First-principles data

Formula	Space group	System	Theory	Remark	Result	expt.
beta-antimony dioxide(001)	#15	6.5 Å film	DFT (PBEsol)	-	work function 5.2 eV	-
HfNi3	#194	Ta dopant on a Hf site (TaHf), 1 in 6	DFT (PBE)	-	substitution energy 0.7 eV	-
Pt3CuAl4	#146	-	DFT (PBE)	doubtful: it includes the strain energy of another functional's geometry	formation energy -0.9 eV/atom	-
BiSb3Se2Te4	Cm	sheet, 2 layers	DFT-LDA	-	ionization energy 5.1 eV	-
InGa2As3(010)	#44	6.2 Å film	DFT (PBE)	-	mean distance to the nearest neighbour 2.513 Å; distance between the film's outermost nuclei 4.810 Å; shortest distance between two atoms 2.482 Å	-
TiCrC2	#166	neutral Ti on the Cr site (TiCr), 28-atom cell, from the pure elements	rSCAN	doubtful: it includes the strain energy of another functional's geometry	formation energy -2.1 eV	-
GeSi3C3Sn(11-20)	#156	5.1 Å film	DFT (PBE)	-	density of states within about 0.2 eV of the Fermi level 0.248 states/eV per atom	-
NaLi2Sc3N3Cl3	#8	-	DFT (PBEsol)	-	shortest distance between two atoms 2.068 Å	-
ordered Ga0.5Al0.5N(100)	#31	9.5 Å film	DFT (PBE)	-	ionization energy 5.8 eV	-
ordered In0.25Al0.75N	#8	neutral missing Al atom (VAl) (site 1 of 3), 32-atom cell	DFT (PBEsol)	doubtful: the moment doesn't fit the electron count, so bands are partly filled on this k-mesh	net spin moment of the cell 1.71 μB; largest spin moment on one atom 0.422 μB	-
AlP (aluminum monophosphide)	#36	-	GFN1-xTB (tight binding)	-	volume 22 Å³/atom	-
Pd (palladium)	#225	(001) facet, 17.7 Å film	DFT (PBE)	-	density of states within about 0.2 eV of the Fermi level 2.219 states/eV per atom	-
HfZrO4	P21/m	(010) surface, 5.4 Å film	DFT (PBE)	-	mean distance to the nearest neighbour 2.061 Å; distance between the film's outermost nuclei 4.822 Å; shortest distance between two atoms 1.996 Å	-
HfTiN2Cl2	#11	-	LDA+U	doubtful	hole mass (harmonic mean over directions) 0.467 m_e	-
La3Al	#221	Lu dopant on a La site (LuLa), 1 in 24	DFT (PBEsol)	-	density of states within about 0.4 eV of the Fermi level 1.131 states/eV per atom	-
MgCdSSe	P3m1	-	DFT (PBEsol)	-	volume 25 Å³/atom	-
Tl2SrPbI6	#12	-	DFT (PBE)	doubtful: it includes the strain energy of another functional's geometry	formation energy -1.1 eV/atom	-
BeHgZn2Te4	#25	Sb dopant on a Te site (SbTe) (next to 2 Be and 2 Hg), 1 in 16	DFT (PBEsol)	-	substitution energy 1.0 eV	-
Cs2NaScF6(110)	#225	9.1 Å film	DFT-LDA	-	mean distance to the nearest neighbour 2.190 Å; distance between the film's outermost nuclei 8.633 Å; shortest distance between two atoms 1.922 Å	-
CoCuGaAs(010)	#31	17.3 Å film	r2SCAN meta-GGA	-	density of states within about 0.2 eV of the Fermi level 0.468 states/eV per atom	-
La4Pb3	I-43d	Ga substituting for Pb, 1 in 12	r2SCAN meta-GGA	-	substitution energy 1.0 eV	-
CoPd(110)	#47	8.5 Å film	optB88-vdW	doubtful: it includes the strain energy of another functional's geometry	surface energy 1.8 J/m2	-
ordered In0.4Al0.6As	#44	-	DFT (PBEsol)	-	lattice constant a 4.129 Å; lattice constant b 20.63 Å; lattice constant c 5.833 Å	-
Li2CuW2O8	P-1	-	PET-OMat-S (machine-learned potential)	-	volume 11 Å³/atom	volume = 10.64 Å³/atom (diffraction)
AlBP2	P3m1	neutral B-on-Al antisite (site 1 of 3), 48-atom cell	r2SCAN meta-GGA	-	mean outward shift of the defect site's first shell of neighbours -0.247 Å; largest shift of a host atom 0.396 Å	-
Y3SiF5	P-62m	neutral Y vacancy, 27-atom cell	DFT (PBE)	-	largest spin moment on one atom 0.085 μB	-
PbSi2Ge2C5	#160	-	PET-OMat-S (machine-learned potential)	-	volume 13 Å³/atom	-
PdNiGe2(010)	#26	18.0 Å film	DFT (PBEsol)	-	density of states within about 0.2 eV of the Fermi level 0.406 states/eV per atom	-
K2TiF6 (dipotassium hexafluorotitanate)	#164	neutral F self-interstitial (F_{i}), 27-atom cell, from the pure elements	DFT (PBEsol)	-	formation energy 0.9 eV	-
ZrTaC2(11-20)	#166	9.6 Å film	DFT (PBEsol)	-	work function 3.7 eV	-
ScZr2C3	#139	-	DFT (PBE)	-	formation energy -0.7 eV/atom	-
Mg3AlSi8	R-3m	-	DFT (PBEsol)	-	formation energy 0.0 eV/atom	-